How well do first-principles methods describe HfCl4 (P2/c)?

Cohesive energy. Experiment gives 4.33 eV per atom (heats of formation). Calculations give 4.56 eV/atom with r²SCAN+rVV10 and 4.42 eV/atom with r2SCAN.

Formation energy. Measurements give -237 kcal/mol, or -2.06 eV/atom (formation enthalpy, 298 K), -991 kJ/mol, or -2.05 eV/atom (formation enthalpy), -991.6 kJ/mol, or -2.055 eV/atom (formation enthalpy) and -233.9 kcal/mol, or -2.029 eV/atom (formation enthalpy). Calculations give -2.123 eV/atom with vdW-DF-cx, -2.142 eV/atom with PET-OMat-S+D3(BJ) (machine-learned potential), -2.216 eV/atom with optB88-vdW, -1.93 eV/atom with PET-OMAD-S+D3(BJ) (machine-learned potential), -2.112 eV/atom with r2SCAN, -2.001 eV/atom with rev-vdW-DF2, -2.168 eV/atom with r²SCAN+rVV10, -1.951 eV/atom with PBE+D3(BJ), -1.964 eV/atom with SevenNet-l3i5+D3(BJ) (machine-learned potential), -2.16 eV/atom with PET-MAD-S 1.6+D3(BJ) (machine-learned potential), -2.019 eV/atom with SevenNet-0+D3(BJ) (machine-learned potential), -2.07 eV/atom with MACE-MPA-0+D3(BJ) (machine-learned potential), -2.161 eV/atom with r²SCAN+D3(BJ) and -2.18 eV/atom with LDA.

Volume. Experiment gives 27.35 Å³/atom (diffraction). Calculations give 24.27 Å³/atom with LDA, 27.79 Å³/atom with MACE-MPA-0+D3(BJ) (machine-learned potential), 26.61 Å³/atom with rev-vdW-DF2, 27.3 Å³/atom with SevenNet-l3i5+D3(BJ) (machine-learned potential), 29.15 Å³/atom with r2SCAN, 26.83 Å³/atom with r²SCAN+rVV10, 26.69 Å³/atom with rVV10, 27.41 Å³/atom with PET-OMat-S+D3(BJ) (machine-learned potential), 26.45 Å³/atom with optB88-vdW, 26.89 Å³/atom with vdW-DF-cx, 27.21 Å³/atom with PET-MAD-S 1.6+D3(BJ) (machine-learned potential), 27.28 Å³/atom with PBE+D3(BJ), 26.56 Å³/atom with SevenNet-0+D3(BJ) (machine-learned potential) and 26.84 Å³/atom with r²SCAN+D3(BJ).